According to r2SCAN, NbZr2HfN4 (#160) has a volume of 11.6 Å³ per atom. According to PBEsol, Cd4As3P5 (P1) has a volume of 24.4 Å³ per atom. According to PBEsol, ordered Al1.75Ga0.25NP (#1) (remark: doubtful: it relaxed to a cell whose proportions differ from the given one's by over 8%) has a volume of 14.8 Å³ per atom. At the SevenNet-l3i5 (machine-learned potential) level, Nb3VO8 (Pm) shows a volume of 13.6 Å³ per atom. According to HSE06, TiTaSi (#127) has a volume of 15.6 Å³ per atom. At the PBEsol level, Sc5PS4 (Immm) shows a volume of 17.3 Å³ per atom. According to rigid-ion Morse (force field), Mg5ZnO6 (P-4m2) has a volume of 14.9 Å³ per atom. Experiment gives CoSi2 (Fm-3m) a volume of 12.87 Å³/atom (diffraction). At the PET-OMat-S (machine-learned potential) level, fluorite-type CoSi2 (Fm-3m) shows a volume of 12.8 Å³ per atom. According to PBEsol, Au2TaNbZr (#63) has a volume of 18.0 Å³ per atom. As measured, InAu2Th (Fm-3m) has a volume of 22.09 Å³/atom (diffraction). According to r2SCAN, Heusler InAu2Th has a volume of 22.8 Å³ per atom. At the PBEsol level, InLaMg2Si (#107) shows a volume of 23.3 Å³ per atom. According to r2SCAN, ordered Ba0.5Sr0.25Ca0.25 (#99) has a volume of 57.1 Å³ per atom. At the rVV10 level, 4H-CdBr2 shows a volume of 29.4 Å³ per atom. According to r2SCAN, HgAg2Br4 (#42) has a volume of 32.1 Å³ per atom. According to MACE-MPA-0 (machine-learned potential), CoRu5Sc6 (#71) has a volume of 16.4 Å³ per atom. According to r2SCAN, Hf2NiAsP (P63/mmc) has a volume of 16.2 Å³ per atom. According to PET-OMat-S (machine-learned potential), Sn3Ru2Fe (#74) has a volume of 19.6 Å³ per atom. According to PBEsol, FeCr4Nb5 (#123) has a volume of 14.2 Å³ per atom. According to PBEsol, B2NP (Pmn21) has a volume of 8.5 Å³ per atom. According to PBEsol, Mg4ZnCd3S8 (P1) has a volume of 22.9 Å³ per atom. At the mBEEF level, AgHg2InS4 (I-42m) shows a volume of 25.6 Å³ per atom. At the HSEsol level, Pt7Pd5Sc2Mg2 (#121) shows a volume of 15.0 Å³ per atom. At the rev-vdW-DF2 level, Ca4S3OCl4 (#5) shows a volume of 22.4 Å³ per atom. At the r2SCAN level, Sc4AsSeS2 (Cmmm) shows a volume of 19.3 Å³ per atom. At the HISS level, HfBaP2 (#12) shows a volume of 24.5 Å³ per atom. According to r2SCAN, Ni3Ir (#123) has a volume of 11.7 Å³ per atom. According to r2SCAN, In2Au2La (#139) has a volume of 24.0 Å³ per atom. According to MACE-MPA-0 (machine-learned potential), In4Cu (#125) has a volume of 23.9 Å³ per atom. When NaO (P-62m) is measured, the volume is 12.40 Å³/atom (diffraction). At the CHGNet 0.3.0 (machine-learned potential) level, NaO (#71) shows a volume of 13.4 Å³ per atom. According to r2SCAN, ScYMg (#129) has a volume of 26.8 Å³ per atom. According to HSE06, Ba3P2O2Se6 (P-3m1) has a volume of 28.1 Å³ per atom. At the HISS level, ordered PbTe0.5S0.5 (#47) shows a volume of 30.3 Å³ per atom.